DFT results

At the PET-OMat-S (machine-learned potential) level, Ta2Ru5Co (space group P4/mmm) (+1.5% biaxial strain in the (100) plane) shows an atomic volume of 15 Å3/atom.
At the PET-MAD-S 1.6 (machine-learned potential) level, Sc6Sn2As (space group P-62m) shows an atomic volume of 22 Å3/atom.
At the BEEF-vdW level, β-WB (-0.8% [010] uniaxial strain) shows an atomic volume of 10 Å3/atom. In experiments on unstrained WB (I41/amd), the volume is 10.27 Å³/atom (diffraction).
According to PET-OMat-S+D3(BJ) (machine-learned potential), C4HClN2S2 (space group P21/c) (pressurized to 1.5 GPa) has an atomic volume of 15 Å3/atom. In the lab, C4HClN2S2 (P21/c) at ambient pressure shows a volume of 16.40 Å³/atom (100 K, diffraction).